Calculated properties

crystal; symmetry; experiment; method; remark; result
Mn3W2Br12; P3; -; r²SCAN+U+rVV10; -; "maximum atomic magnetic moment μ_max 4.53 μB; volume magnetization μ_0M 0.12 T; E(lowest non-FM order) − E(FM) -82 meV per magnetic atom"
PdCrO2; R-3m; ordered moment 2.2 μB (for Cr, at 2 K, by neutron diffraction, on a single crystal); r²SCAN+U; -; "maximum atomic magnetic moment μ_max 2.39 μB; volume magnetization μ_0M 0.00 T; absolute DOS spin polarization at E_F 0.0 %; E(lowest non-FM order) − E(FM) -21 meV per magnetic atom"
MnFe2O4; Imma; MnFe2O4 (spinel, Fd-3m): ordered moment 4.6 μB (for Mn, 4.2 K, tetrahedral A-site average, about 81% Mn, rest Fe, neutron diffraction), saturation magnetisation 0.5 T (293 K); r²SCAN+U; -; "maximum atomic magnetic moment μ_max 4.08 μB; volume magnetization μ_0M 0.00 T; E(lowest non-FM order) − E(FM) -206.4 meV per magnetic atom"
ScMnBe4; Cmmm; -; r²SCAN; -; "maximum atomic magnetic moment μ_max 3.34 μB; volume magnetization μ_0M 0.00 T; absolute DOS spin polarization at E_F 0.0 %; E(lowest non-FM order) − E(FM) -84 meV per magnetic atom"
IrO2; P42/mnm; -; r²SCANh; -; "maximum atomic magnetic moment μ_max 0.37 μB; volume magnetization μ_0M 0.30 T"
V6O7; Fm-3m; -; r²SCAN; -; "maximum atomic magnetic moment μ_max 0.85 μB; volume magnetization μ_0M 0.02 T; absolute DOS spin polarization at E_F 20 %; E(lowest non-FM order) − E(FM) -16.4 meV per magnetic atom"
BaMn5O6; C2; -; r²SCAN+U; -; "maximum atomic magnetic moment μ_max 4.00 μB; volume magnetization μ_0M 0.00 T; E(lowest non-FM order) − E(FM) -134 meV per magnetic atom"
CoFe5O8; P2221; -; r²SCAN+U; -; "maximum atomic magnetic moment μ_max 3.96 μB; volume magnetization μ_0M 0.55 T; E(lowest non-FM order) − E(FM) -200 meV per magnetic atom"
Li3Ni2O2F3; I4/mmm; -; r²SCAN+U; -; "maximum atomic magnetic moment μ_max 1.66 μB; volume magnetization μ_0M 0.00 T; E(lowest non-FM order) − E(FM) -79 meV per magnetic atom"
BaFe3Hf4O12; Im-3; -; r²SCAN+U; -; "maximum atomic magnetic moment μ_max 3.45 μB; volume magnetization μ_0M 0.00 T; E(lowest non-FM order) − E(FM) -2 meV per magnetic atom"
Cs9Cr7O24; R3; -; r²SCAN+U; the magnetic order is undecided; "maximum atomic magnetic moment μ_max 2.40 μB; volume magnetization μ_0M 0.04 T; E(lowest non-FM order) − E(FM) 0.0 meV per magnetic atom"
La2CoCrO6; P21/c; -; r²SCAN+U; -; "maximum atomic magnetic moment μ_max 2.39 μB; volume magnetization μ_0M 0.30 T; E(lowest non-FM order) − E(FM) 24 meV per magnetic atom"
Cr3CoPt4; P4/mmm; -; GGA-PBE; -; "maximum atomic magnetic moment μ_max 2.63 μB; volume magnetization μ_0M 0.00 T; absolute DOS spin polarization at E_F 0.0 %; E(lowest non-FM order) − E(FM) -230 meV per magnetic atom"
Rb2Co2O5; R32; -; r²SCAN; -; "maximum atomic magnetic moment μ_max 2.64 μB; volume magnetization μ_0M 0.00 T; E(lowest non-FM order) − E(FM) -578.5 meV per magnetic atom"
Co9H; P63mc; -; r²SCAN; -; "maximum atomic magnetic moment μ_max 1.93 μB; volume magnetization μ_0M 1.87 T; absolute DOS spin polarization at E_F 63 %; E(lowest non-FM order) − E(FM) 135 meV per magnetic atom"
AgCuFe2Te4; I222; -; r²SCAN; -; "maximum atomic magnetic moment μ_max 3.30 μB; volume magnetization μ_0M 0.00 T; E(lowest non-FM order) − E(FM) -209 meV per magnetic atom"
GaAl2CrO6; Cm; -; r²SCAN+U; -; "maximum atomic magnetic moment μ_max 2.39 μB; E(lowest non-FM order) − E(FM) -12 meV per magnetic atom"
NbNTe; P4/nmm; -; r²SCAN+rVV10; the magnetic order is undecided; "maximum atomic magnetic moment μ_max 0.11 μB; volume magnetization μ_0M 0.04 T; absolute DOS spin polarization at E_F 65 %; E(lowest non-FM order) − E(FM) 3 meV per magnetic atom"
MnTiN2; I41/amd; -; r²SCAN; -; "maximum atomic magnetic moment μ_max 3.45 μB; volume magnetization μ_0M 1.13 T; absolute DOS spin polarization at E_F 13 %; E(lowest non-FM order) − E(FM) 10 meV per magnetic atom"
CoRu2O6; P-31m; -; r²SCAN+U; -; "maximum atomic magnetic moment μ_max 2.48 μB; volume magnetization μ_0M 0.36 T; E(lowest non-FM order) − E(FM) -125 meV per magnetic atom"
Ra2NiCoO6; R-3m; -; r²SCAN; -; "maximum atomic magnetic moment μ_max 1.62 μB; absolute DOS spin polarization at E_F 100 %"
Mn3CrO6; Ia-3; -; PBE0; -; "maximum atomic magnetic moment μ_max 3.31 μB; volume magnetization μ_0M 0.00 T"
CaLaNi10; P6/mmm; -; r²SCAN; -; "maximum atomic magnetic moment μ_max 0.57 μB; volume magnetization μ_0M 0.31 T; absolute DOS spin polarization at E_F 62 %; E(lowest non-FM order) − E(FM) 12 meV per magnetic atom"
FeAl2CrO6; R3; -; r²SCAN+U; -; "maximum atomic magnetic moment μ_max 3.93 μB; volume magnetization μ_0M 0.25 T; E(lowest non-FM order) − E(FM) -87 meV per magnetic atom"